Computed values

1. germanium selenide (P2₁3, No. 198): r²SCAN+rVV10 bulk modulus 18 GPa; vs measured: GeSe (Pnma): bulk modulus = 37.9 GPa
2. Li4Mg2Mn2Sc3AlO12 (C2): r²SCAN+U bulk modulus 147 GPa
3. ordered InAs₀.₅P₀.₅ (I4̄2d, No. 122): r²SCAN+rVV10 bulk modulus 65 GPa
4. ScTi₂GeN₂ (P6₃/mmc, No. 194): r2SCAN bulk modulus 192 GPa
5. Tc₃Ge (P4₂/mnm, No. 136): PBEsol bulk modulus 287 GPa
6. MnFeAl2 (I4/mmm): r2SCAN bulk modulus 119 GPa
7. Th2CBr (R-3m): r²SCAN+rVV10 bulk modulus 80 GPa
8. TlHgInTe₄ (I4̄, No. 82): r²SCAN+rVV10 bulk modulus 28 GPa
9. Mg₉PdSi₁₀P₂₀ (I4̄, No. 82): r2SCAN bulk modulus 80 GPa
10. Ca₂Pd₂Sb (Fdd2, No. 43): r2SCAN bulk modulus 65 GPa
11. RbSc₂Hf₅N₈ (R3̄m, No. 166): r2SCAN bulk modulus 194 GPa
12. BaBe₁₃ (Fm3̄c, No. 226): r2SCAN bulk modulus 89 GPa
13. PrScS₃ (Pnma, No. 62): r2SCAN bulk modulus 80 GPa
14. ordered In₀.₂₅Al₀.₇₅P (P6₃mc, No. 186): r2SCAN bulk modulus 84 GPa
15. Hf2BeGe3Se (P4/nmm): r2SCAN bulk modulus 121 GPa
16. ordered Mg₀.₈Cd₀.₂Te (I4̄, No. 82): r2SCAN bulk modulus 38 GPa
17. Na₅Au₃Hf₄O₁₂ (Cmcm, No. 63): r2SCAN bulk modulus 87 GPa
18. ScTiSi (P4/nmm): r2SCAN bulk modulus 102 GPa
19. PbHf2O6 (Pbcn): r2SCAN bulk modulus 164 GPa
20. Ra₂P₂S₆ (P1̄, No. 2): r²SCAN+rVV10 bulk modulus 31 GPa
21. InMoAs22Te12Se24 (P1): r²SCAN+rVV10 bulk modulus 27 GPa
22. Mg₂PtAu (P4/mmm, No. 123): r2SCAN bulk modulus 112 GPa
23. La2NiSiO6 (R-3): r2SCAN bulk modulus 190 GPa
24. LiSr8Co14RuO32 (Pm): r²SCAN+U bulk modulus 158 GPa
25. LiAsTeO6 (P321): r²SCAN+rVV10 bulk modulus 138 GPa
26. Li2Zn6Al15TaO32 (R-3m): r2SCAN bulk modulus 185 GPa
27. RbSrGa(PO₄)₂ (C222, No. 21): r2SCAN bulk modulus 35 GPa
28. Bi₃SbS₆ (Pmc2₁, No. 26): r²SCAN+D4 bulk modulus 31 GPa
29. Lu2O2S (P-3m1): r2SCAN bulk modulus 137 GPa
30. InTa₆C₃Se₆ (P3̄1m, No. 162): r2SCAN bulk modulus 51 GPa
31. AsS₃ (P4₁32, No. 213): r²SCAN+rVV10 bulk modulus 5 GPa
32. strontium nickelate (P6₃cm, No. 185): r²SCAN+U bulk modulus 96 GPa